Benchmark for C4H3ClO4 (P21/c)

Volume. Calculations give 11.81 Å³/atom with r2SCAN+rVV10. In the lab it is 12.55 Å³/atom (180 K, diffraction).